Simulation summary

At the LDA level, CoCdB₂ [Amm2] (under an applied pressure of 5 GPa) shows an average volume per atom of 10.2 Å³/atom.

According to LDA, GeSi₄C [Imm2] has an average volume per atom of 16.7 Å³/atom.

According to optB88-vdW, AuCu3-type YSn3 [Pm-3m] (-3.6% uniaxial strain along [111]) has an average volume per atom of 27.2 Å³/atom.

At the SevenNet-l3i5 (machine-learned potential) level, Re₃B [Cmcm] shows an average volume per atom of 12.6 Å³/atom. Measurements on Re3B (Cmcm) find a volume of 12.21 Å³/atom (diffraction).